Simulation summary

| Formula | Space group | System | measured | Method | Remark | Result |
|---|---|---|---|---|---|---|
| S4 Si1 Sn1 | I4̄, No. 82 | - | - | PET-OMAD-S (machine-learned potential) | - | mean κ_lat (T = 300 K) 2.853 W/mK; in-plane (⊥ c) lattice thermal conductivity at room temperature 2.617 W/mK; lattice thermal conductivity κ_L along c at room temperature 3.326 W/mK; average κ_L at room temperature (isotopically pure) 2.888 W/mK |
| CdI2-type HfSe₂ | - | - | - | PET-OMat-S+D3(BJ) (machine-learned potential) | - | mean κ_lat (T = 300 K) 6.684 W/mK; in-plane (⊥ c) lattice thermal conductivity at room temperature 8.971 W/mK; lattice thermal conductivity κ_L along c at room temperature 2.110 W/mK; average κ_L at room temperature (isotopically pure) 6.758 W/mK |
| Al3 As1 Sb2 | I4̄m2, No. 119 | +1.5% [001] uniaxial strain | - | PET-OMat-S+D3(BJ) (machine-learned potential) | - | mean κ_lat (T = 300 K) 28.57 W/mK; in-plane (⊥ c) lattice thermal conductivity at room temperature 31.20 W/mK; average κ_L at room temperature (isotopically pure) 29.03 W/mK |
| CaHgF4 | P4/mmm | - | - | DFT-PBEsol | - | mean κ_lat (T = 300 K) 2.603 W/mK; in-plane (⊥ c) lattice thermal conductivity at room temperature 2.731 W/mK; lattice thermal conductivity κ_L along c at room temperature 2.349 W/mK; average κ_L at room temperature (isotopically pure) 2.606 W/mK |
| ferroelectric orthorhombic ZrO₂ | - | - | ZrO2 (phase not stated): thermal conductivity 2 W/(m K) (typical value) | PET-OMat-S (machine-learned potential) | - | mean κ_lat (T = 300 K) 6.526 W/mK; average κ_L at room temperature (isotopically pure) 6.573 W/mK |
| zinc-blende GaN | F-43m | - | GaN (wurtzite, P63mc): thermal conductivity 2.25 W/(cm K) (300 K) | DFT-PBEsol | - | mean κ_lat (T = 300 K) 206.9 W/mK; average κ_L at room temperature (isotopically pure) 288.3 W/mK |
| Mg1 S3 Se1 Zn3 | R3m, No. 160 | - | - | PET-OMat-S+D3(BJ) (machine-learned potential) | - | mean κ_lat (T = 300 K) 14.28 W/mK; in-plane (⊥ c) lattice thermal conductivity at room temperature 14.00 W/mK; lattice thermal conductivity κ_L along c at room temperature 14.83 W/mK; average κ_L at room temperature (isotopically pure) 14.86 W/mK |
| O4 Sr2 Zr1 | Pbam, No. 55 | - | - | PET-MAD-S 1.6+D3(BJ) (machine-learned potential) | - | mean κ_lat (T = 300 K) 6.621 W/mK; average κ_L at room temperature (isotopically pure) 6.652 W/mK |
| Sn2Ge3SiN8 | R3m | -1.5% uniaxial strain along [0001] | - | PET-OMat-S (machine-learned potential) | - | mean κ_lat (T = 300 K) 13.14 W/mK; in-plane (⊥ c) lattice thermal conductivity at room temperature 11.95 W/mK; lattice thermal conductivity κ_L along c at room temperature 15.52 W/mK; average κ_L at room temperature (isotopically pure) 13.74 W/mK |
| F1 Te1 Y1 | P6̄m2, No. 187 | - | - | DFT (r2SCAN) | doubtful: two programs disagree under PBEsol | mean κ_lat (T = 300 K) 4.845 W/mK; in-plane (⊥ c) lattice thermal conductivity at room temperature 4.337 W/mK; average κ_L at room temperature (isotopically pure) 4.934 W/mK |
| Al2 Ga1 P3 | P3m1, No. 156 | (0001) plane strained biaxially by -2.4% | - | PET-MAD-S 1.6+D3(BJ) (machine-learned potential) | - | mean κ_lat (T = 300 K) 57.67 W/mK; in-plane (⊥ c) lattice thermal conductivity at room temperature 64.84 W/mK; lattice thermal conductivity κ_L along c at room temperature 43.34 W/mK; average κ_L at room temperature (isotopically pure) 59.38 W/mK |
| C1 Si7 | I4̄2m, No. 121 | external pressure of 2.5 GPa | - | PET-OMat-S (machine-learned potential) | - | mean κ_lat (T = 300 K) 85.16 W/mK; in-plane (⊥ c) lattice thermal conductivity at room temperature 90.45 W/mK; lattice thermal conductivity κ_L along c at room temperature 74.58 W/mK; average κ_L at room temperature (isotopically pure) 89.30 W/mK |
| Mg2HfO4 | Fd-3m | at 12 GPa | - | PET-MAD-S 1.6 (machine-learned potential) | - | mean κ_lat (T = 300 K) 23.41 W/mK; average κ_L at room temperature (isotopically pure) 23.94 W/mK |
| Al1 Ga1 P2 | P4̄m2, No. 115 | m/n superlattice, m = 3, n = 3 | - | DFT-PBEsol | - | mean κ_lat (T = 300 K) 39.52 W/mK; in-plane (⊥ c) lattice thermal conductivity at room temperature 44.91 W/mK; lattice thermal conductivity κ_L along c at room temperature 28.73 W/mK; average κ_L at room temperature (isotopically pure) 40.68 W/mK |
| O3-NaCoO₂ | - | (0001) plane strained biaxially by +1% | unstrained NaCoO2 (R-3m): thermal conductivity 37 W/(m K) (in the basal plane, 300 K) | PET-MAD-S 1.6+D3(BJ) (machine-learned potential) | - | mean κ_lat (T = 300 K) 40.71 W/mK; in-plane (⊥ c) lattice thermal conductivity at room temperature 53.74 W/mK; lattice thermal conductivity κ_L along c at room temperature 14.64 W/mK; average κ_L at room temperature (isotopically pure) 40.73 W/mK |
| MgTe | R3m | +0.5% biaxial strain in the (0001) plane | - | PET-OMat-S (machine-learned potential) | - | mean κ_lat (T = 300 K) 11.00 W/mK; in-plane (⊥ c) lattice thermal conductivity at room temperature 11.10 W/mK; lattice thermal conductivity κ_L along c at room temperature 10.80 W/mK; average κ_L at room temperature (isotopically pure) 11.42 W/mK |